{"formula": "C18H24N2O4", "sg": "P-1", "case": "at 2 GPa", "xc": "r²SCAN0", "calculated lowest direct bandgap [eV]": 2.385}
{"formula": "HfSiO4", "sg": "I41/amd", "case": "-1% uniaxial strain along [001]", "xc": "MACE-MPA-0 (machine-learned potential)", "V/N [Å3/atom]": 11.0, "experiment": "unstrained HfSiO4 (I41/amd): volume 10.73 Å³/atom (diffraction)"}